Computed values

crystal & space group & case & experiment & functional & remark & largest spin moment on one atom [μB] \\
\hline
Al8FeMn7 & No. 139 & small pair separation & - & DFT (r2SCAN) & doubtful & 3.362 \\
Nb2FeO6 & No. 12 & (001)-oriented surface, 17.9-Å-thick slab & - & DFT (r2SCAN) & - & 3.466 \\
Li2NiO2 & P-3m1 & - & - & N12 & - & 1.447 \\
MgVN2 & R-3m & (11-20) surface, 8.7 Å film & - & hybrid DFT (HSE06) & - & 1.055 \\
Ba2Ag2SeTeF2 & P4mm & neutral Ag-on-Se antisite, 32-atom cell & - & DFT (PBEsol) & - & 0.067 \\
YCs3F6 & No. 2 & neutral fluorine-site vacancy (V_F) (site 3 of 3), 30-atom supercell & - & DFT (PBEsol) & doubtful: the result may have an error that comes from the set-up or the analysis & 0.043 \\
CoPtO2 & No. 166 & tungsten-on-platinum substitution (W_Pt), sublattice concentration 1/7 & - & DFT (r2SCAN) & doubtful: differences from other cells or methods may come from unequal k-meshes, smearings or other settings & 0.718 \\
MnCsBr3 & No. 194 & (10-10)-oriented surface, 19.6-Å-thick slab & - & DFT (r2SCAN) & not the ground state & 4.599 \\
CrLiCs2Br6 & No. 164 & - & - & vdW-DF2 & - & 2.848 \\
ZnMnBaF6 & No. 149 & - & - & AM05 & - & 4.592 \\
RhNaF6 & No. 225 & (001)-oriented surface, 8.3-Å-thick slab & - & r2SCAN+rVV10 & - & 1.100 \\
Al4InTi3N8 & No. 156 & - & - & hybrid DFT (HSE06) & - & 0.675 \\
Pd2Cu3Rh & No. 123 & - & - & DFT (PBEsol) & - & 0.382 \\
Tl3RbI4 & No. 65 & neutral hydrogen in an interstitial position (H_i), 32-atom supercell & - & DFT (PBEsol) & doubtful & 0.454 \\
V2Ni2BaO8 & No. 148 & - & ordered moment 1.55 μB (for Ni, 8 K, neutron powder diffraction) & DFT (r2SCAN) & - & 1.624 \\
MoSrGeO5 & No. 15 & - & - & DFT (PBEsol) & doubtful: the moment doesn't fit the electron count, so bands are partly filled on this k-mesh & 0.927 \\